Simulation summary

trigonal Si3As4 in P31c, No. 159, (0001) biaxial strain, ε = -2.4%; HSE03 (remark: doubtful: the step to a band edge, which was taken from another method's bands, may not hold here); theoretical smallest direct gap 0.664 eV
rhombohedral barium titanate, uniaxial strain ε = -3% along [0001]; TPSS; theoretical smallest direct gap 2.308 eV; vs experimental value: unstrained BaTiO3 (P4mm): smallest direct gap 3.05 eV (298 K, optical absorption)
MgZnO2 in Pmn21, +2% uniaxial strain along [010]; HSE06@PBE; theoretical smallest direct gap 3.415 eV; vs experimental value: MgZnO2 (alloy, P63mc): band gap 4.5 eV (film)
Sb3InSe2Te4, sheet, +0.75% uniaxial strain in its plane, at right angles to a shortest lattice vector; LDA; theoretical smallest direct gap 0.732 eV
α-cesium tin bromide, at a pressure of 0.5 GPa; PBE+D3; theoretical smallest direct gap 0.425 eV
SnGeSSe3, freestanding sheet; HSE06; theoretical smallest direct gap 1.173 eV
zinc-blende ZnS in F-43m; HSE06; theoretical smallest direct gap 3.421 eV; vs experimental value: band gap 3.8 eV (cubic, single crystal)
orthorhombic HZO (HfZrO4) in Cmmm, No. 65, (001) in-plane biaxial strain of +3%, no out-of-plane cell relaxation; LDA; theoretical smallest direct gap 3.367 eV